Simulation summary

Formula & Space group & Case & Method & Calculated smallest direct gap [eV] & measured \\
\hline
HgTl2SnI4 & C2/m & - & HSE12s & 2.383 & - \\
monoclinic CoAlCl$_{6}$ & C2 & two-dimensional structure, 1-layer slab & HISS & 4.410 & - \\
monoclinic TiMo$_{2}$S$_{6}$ & Cm & two-dimensional structure, 1-layer slab & HSE06+D3(BJ) & 0.606 & - \\
rhombohedral HgZn$_{3}$S$_{3}$Se & R3m & (11-20) surface plane, film 9.8 angstroms in thickness & DFT-r2SCAN & 1.883 & - \\
monoclinic PbHfO$_{3}$ & P2$_{1}$/m & (010) surface plane, film 10.3 angstroms in thickness & LAK & 3.198 & bulk PbHfO3 (perovskite, Pbam): band gap 3.4 eV (optical measurement) \\
cubic Ca$_{2}$NH & Fd-3m & (110) surface plane, film 8.8 angstroms in thickness & DFT-r2SCAN & 1.119 & - \\
orthorhombic ScCuSnS$_{3}$ & Cmc2$_{1}$ & (110) surface plane, film 10.8 angstroms in thickness & r2SCAN+SOC & 1.695 & - \\
HfGeO4 & I41/amd & (110) surface, 11.8 Å film & DFT-HSE06 & 5.383 & - \\